Computed values

With optPBE-vdW, we obtain for CoMoNb2(110) surface in #225 (6.6-Å-thick slab) a net magnetization of 0.1 Bohr magnetons per atom.
Calculations on Mn3Nb2Ti in #123 with GAM (remark: doubtful) yield a net magnetization of 0.1 Bohr magnetons per atom.
Calculations on a slab model of the (110) surface of ordered NbW0.5Mo0.5 (approximately 9 Å thick, with Cr on the outermost Mo sites) with DFT (PBEsol) yield a net magnetization of 0.1 Bohr magnetons per atom.
Calculations on Co2Cu5 in #71 with DFT (PBEsol) yield a net magnetization of 0.4 Bohr magnetons per atom.
Experiment gives ClDyO (P4/nmm) a saturation moment per atom of 3.067 μB (tetragonal PbFCl-type, single crystal, in a saturating field, along a, 2 K, magnetometry). Calculations on tetragonal ClDyO with PBE0 yield a net magnetization of 1.7 Bohr magnetons per atom.
Calculations on Ir2O6Y(11-20) surface in #162 (10.4-Å-thick slab) with DFT (LDA) (remark: not the ground state; doubtful: the cells may differ in a second way, such as a distortion that only some of them made, so their differences needn't come from the stated change) yield a net magnetization of 0.0 Bohr magnetons per atom.
With hybrid DFT (HSE06), we obtain for D019 Fe3Ga in #194 a net magnetization of 2.0 Bohr magnetons per atom.
Calculations on ordered CoGa0.8Al0.2(101) surface in #123 (11.1-Å-thick slab) with hybrid DFT (HSE06) yield a net magnetization of 0.5 Bohr magnetons per atom.